Computed values

DFT (PBEsol) run on NaRhS₂ [P-3m1] finished: formation energy = -0.83 eV atom⁻¹
rVV10 run on HfZrS₃Te [Cm] finished: volume per atom = 25.6 Å³ per atom
DFT (PBEsol) run on SrPt₂Zn₃ [P6/mmm] (remark: without LO-TO splitting) finished: top zone-centre optical mode = 226 cm-1
B3LYP run on Al2PSb [P-4m2], -1% biaxial strain in the (110) plane finished: computed lowest direct band-gap energy E_dir = 1.856 eV
TASK run on PbMoF₆ [R-3m], lattice fixed to that of BaMoF₆ finished: computed bandgap energy = 0.00 eV
r2SCAN+rVV10 run on C54 TiSi₂, +1.6% equibiaxial strain in (100) finished: volume per atom = 14.3 Å³ per atom; vs experimental value: unstrained TiSi2 (Fddd): volume = 14.14 Å³/atom (diffraction)
r2SCAN meta-GGA run on LaYAl2In2 [P-3m1] finished: lowest q = 0 optical phonon frequency ν_opt (minus sign if imaginary) = 62.49 cm-1
WC run on BaPtH2 [R-3m] finished: m_e* = 0.35 m_0
DFT (PBEsol) run on InGa4P5 [I-4] (remark: doubtful) finished: m_e* = 0.10 m_0
SevenNet-l3i5 (machine-learned potential) run on BaAgAuF₆ [C2], applied [001]–[010] shear of +2.25% finished: lowest q = 0 optical phonon frequency ν_opt (minus sign if imaginary) = 45.46 cm-1
r2SCAN meta-GGA run on Hf₂VMo₂ [R-3m], +3.6% axial strain in the [11-20] direction finished: lowest q = 0 optical phonon frequency ν_opt (minus sign if imaginary) = 118.8 cm-1
DFT (PBEsol) run on MoRu₂Ni₂ [I4mm], applied [001]–[110] shear of +1.5% (remark: without LO-TO splitting) finished: top zone-centre optical mode = 255 cm-1
PET-OMat-S (machine-learned potential) run on Pt5GaP [P4/mmm] finished: volume per atom = 15.4 Å³ per atom
DFT-LDA run on Ta₂TiC₃ [I4/mmm] finished: computed bandgap energy = 0.00 eV
MACE-MPA-0 (machine-learned potential) run on LaCeIr₂Ga₆ [Amm2] finished: shear modulus (VRH average) = 24.29 GPa, Young's modulus (Voigt–Reuss–Hill average) = 66.12 GPa, Γ-point frequency of the computational cell's topmost phonon branch = 239.4 cm-1, energy relative to the composition-weighted average of LaIrGa₃ and CeIrGa₃ in their I4mm forms = 3.413 meV atom⁻¹, Poisson's ratio (Voigt–Reuss–Hill average) = 0.361, polycrystalline longitudinal sound velocity = 3.516 km/s
DFT (PBEsol) run on MnSe2 [P63/mmc] (remark: not the ground state; doubtful: it includes the strain energy of another functional's geometry) finished: formation energy = -0.36 eV atom⁻¹; vs experimental value: MnSe2 (Pa-3): formation enthalpy = -40 kcal/mol